Simulation summary

## rock salt niobium monocarbide (Fm$\bar{3}$m)
WC results
mean atomic volume: 11 Å3/atom
lab value: volume = 11.16 Å³/atom (diffraction)

## monoclinic Ge$_{2}$BiSbTe$_{4}$Se (Cm)
PET-MAD-S 1.6 (machine-learned potential) results
mean atomic volume: 32 Å3/atom

## cubic ReV$_{2}$Al (Fm$\bar{3}$m)
MS2 results
mean atomic volume: 14 Å3/atom

## orthorhombic zinc sulphide (Cmc2$_{1}$)
Stillinger-Weber (force field) results
mean atomic volume: 20 Å3/atom
lab value: ZnS (16-layer polytype, P63mc): volume = 19.78 Å³/atom (diffraction)

## platinum
DFT (r2SCAN) results
mean atomic volume: 15 Å3/atom
lab value: volume = 15.08 Å³/atom (diffraction)

## monoclinic Al$_{2}$Ga$_{3}$As$_{2}$P$_{3}$ (Cm)
PBE+D3(BJ) results
mean atomic volume: 21 Å3/atom

## cubic vacancy-ordered double perovskite rubidium hexaiodostannate
DFT (PBEsol) results
mean atomic volume: 42 Å3/atom
lab value: volume = 43.36 Å³/atom (diffraction)

## Co2NiSi6 (Immm)
MACE-MPA-0 (machine-learned potential) results
mean atomic volume: 13 Å3/atom